DFT results

At the MACE-MPA-0 (machine-learned potential) level, MgZn2Te3 (P3m1) shows an average volume per atom of 31.4 Å3/atom. At the PET-OMAD-S (machine-learned potential) level, LaZnPO (P4/nmm) (biaxial ε_∥ = +0.5%, (100) plane) shows an average volume per atom of 17.6 Å3/atom. At the PET-OMAD-S (machine-learned potential) level, SiGe2N4 (P2_1/m) shows an average volume per atom of 11.7 Å3/atom. At the PET-OMat-S (machine-learned potential) level, NiCu4Al2 (R3m) (biaxial ε_∥ = +0.75%, (0001) plane) shows an average volume per atom of 12.7 Å3/atom. At the rev-vdW-DF2 level, Rb2WI6 (Fm-3m) shows an average volume per atom of 38.8 Å3/atom. At the MACE-MPA-0 (machine-learned potential) level, Sc2InGaS6 (R3) shows an average volume per atom of 20.9 Å3/atom. According to PET-OMAD-S (machine-learned potential), ordered Hg0.5Zn0.5S (R3m) has an average volume per atom of 22.1 Å3/atom. At the PET-OMat-S (machine-learned potential) level, KFeZr2O6 (Amm2) (remark: not the ground state) shows an average volume per atom of 14.5 Å3/atom. According to DFT (LDA), TiWCN (R3m) has an average volume per atom of 9.7 Å3/atom. According to MACE-MPA-0 (machine-learned potential), HfPtSi (F-43m) (external pressure of 16 GPa) has an average volume per atom of 17.5 Å3/atom. As measured, HfPtSi (Pnma) at ambient pressure has a volume of 15.91 Å³/atom (diffraction). At the SevenNet-0+D3(BJ) (machine-learned potential) level, α-dimagnesium silicate shows an average volume per atom of 10.4 Å3/atom. Experimentally, Mg2SiO4 (Pnma) has a volume of 10.34 Å³/atom (diffraction). According to LAK, hcp Au (P63/mmc) has an average volume per atom of 19.3 Å3/atom. Experimentally, it has a volume of 17.77 Å³/atom (diffraction). According to MS2, ordered Cd0.6Hg0.4S (I-4m2) has an average volume per atom of 25.7 Å3/atom. At the SevenNet-l3i5 (machine-learned potential) level, lead zirconate titanate 50/50 (Pmm2) (biaxial ε_∥ = +2.4%, (001) plane) shows an average volume per atom of 14.5 Å3/atom. At the DFT-r2SCAN level, Ba3SrRu2O9 (P-3m1) (remark: doubtful: the cell isn't fully relaxed) shows an average volume per atom of 14.5 Å3/atom. At the PET-OMat-S+D3(BJ) (machine-learned potential) level, 4H-SiC (P63mc) (-1.6% biaxial strain in the (0001) plane) shows an average volume per atom of 10.0 Å3/atom. When unstrained SiC (24-layer polytype, R3m) is measured, the volume is 10.37 Å³/atom (diffraction).